Computed values

Task: estimate the HSE06 result for LuBi3O6 in R3.
Answer: computed band-gap energy 3.32 eV

Task: estimate the PBEsol result for La₅Mg in No. 123.
Answer: B0 29 GPa

Q: What does r2SCAN give for AuInAl in R-3m?
A: The atomic volume is 20.7 Å3/atom.

Task: estimate the r2SCAN result for HfNiSi in No. 189.
Answer: formation energy from the elements -0.84 eV per atom

Task: estimate the r²SCAN, harmonic result for MnFeNi₂B₄ in No. 44.
Answer: phonon cutoff frequency from r2SCAN 807 cm^-1, lowest r2SCAN phonon frequency at zone-boundary points q = G/2 (negative if imaginary) 101 cm^-1, upper-to-lower edge frequency ratio of the lowest phonon band gap (r2SCAN, 1 if no gap) 1.38 and CV per unit volume at 298 K (r²SCAN, harmonic) 3.71 MJ/(m³·K)

Q: What does r2SCAN give for MgGa₃ZrN₅ in No. 160?
A: The formation energy from the elements is -0.97 eV per atom.

Q: What does r²SCAN+rVV10 give for Na₂PdH₂ in No. 139?
A: The shear modulus μ is 21 GPa and the Young modulus is 51 GPa.

Task: estimate the r²SCAN+rVV10 result for YCo4Sn2GeSb9 in P1.
Answer: formation energy from the elements -0.21 eV per atom

Q: What does r²SCAN+U, quasi-harmonic to first order give for Y₄Cr₂NbSbO₁₄ in No. 17?
A: The directionally averaged coefficient of linear thermal expansion αL at 300 K from r2SCAN+U is 8.1 ×10⁻⁶ K⁻¹, the mean linear thermal expansion coefficient from 300 to 1000 K calculated with r2SCAN+U is 9.4 ×10⁻⁶ K⁻¹, the mean Grüneisen coefficient at 300 K using Hubbard-corrected r2SCAN is 1.69 and the product of volumetric thermal expansion coefficient and isothermal bulk modulus at 300 K (r2SCAN+U) is 4.41 MPa/K.

Task: estimate the revTPSS result for Sr₂AuSi₃ in No. 191.
Answer: atomic volume 23.2 Å3/atom

Q: What does HSE06 give for chalcopyrite silver aluminum diselenide in No. 122?
A: The computed band-gap energy is 2.34 eV.
Experiment gives AgAlSe2 (I-42d) a band gap of 2.55 eV.

Q: What does HSEsol give for KUS₃ in No. 62?
A: The site magnetic moment (max.) is 1.15 Bohr magnetons, the saturation magnetization is 0.00 T and the FM stabilisation energy against the most favourable competing order is -14 meV per magnetic atom.

Task: estimate the r2SCAN result for a (010)-oriented surface of Rb₃TaO₃(O₂) in No. 14.
Answer: surface energy γ 0.25 J m⁻²

Q: What does r2SCAN give for Ag₂V₂Te₃ in No. 194?
A: The atomic volume is 23.6 Å3/atom.

Task: estimate the HSE06 result for TiGe₇O₁₆ in No. 81.
Answer: magnetic moment per atom 0.00 μ_B/atom

Q: What does HSE06 give for Al₄As₂S₃ in No. 1?
A: The computed band-gap energy is 3.01 eV.